Calculated properties

With HSE06+D3, we obtain for trigonal Zr3Br2Cl4 [P3m1] a unit-cell parameter a of 3.420 Å, a c-axis lattice parameter of 20.64 Å, a D_calc of 4.567 g cm⁻³ and a mean nearest-neighbour (NN) spacing of 2.632 Å. Calculations on orthorhombic Pt3Nb [Pmmn] (-0.5% biaxial strain in the (100) plane) with r2SCAN meta-GGA yield a unit-cell parameter a of 4.610 Å, a lattice parameter b of 5.544 Å, a c-axis lattice parameter of 4.874 Å, a D_calc of 18.08 g cm⁻³, a mean nearest-neighbour (NN) spacing of 2.772 Å and a shortest Pt–X distance (X in the first shell) of 2.771 Å. Experimentally, Pt3Nb (Pmmn) has a = 4.564, b = 5.534 Å (cell quoted from ICSD 645212, on the paper's own axes). With r2SCAN meta-GGA, we obtain for rhombohedral ZrTiCN [R3m] (-2.4% uniaxial strain along [1-100]) a unit-cell parameter a of 3.117 Å, a c-axis lattice parameter of 15.59 Å, a D_calc of 6.184 g cm⁻³, a mean nearest-neighbour (NN) spacing of 2.181 Å, a shortest C–X distance (X in the first shell) of 2.147 Å and a longest C–neighbour distance in the first coordination sphere of 2.283 Å. With r²SCAN+rVV10, we obtain for C6H16I2N2Pd [C2/c] (at 1 GPa) a unit-cell parameter a of 7.725 Å, a lattice parameter b of 14.48 Å, a c-axis lattice parameter of 10.12 Å, a D_calc of 2.927 g cm⁻³, a mean nearest-neighbour (NN) spacing of 1.270 Å and a shortest Pd–X distance (X in the first shell) of 2.125 Å. In the lab, C6H16I2N2Pd (C2/c) shows a = 7.927, b = 14.691, c = 10.531 Å (single crystal, 100 K, single-crystal X-ray diffraction, on the paper's own axes).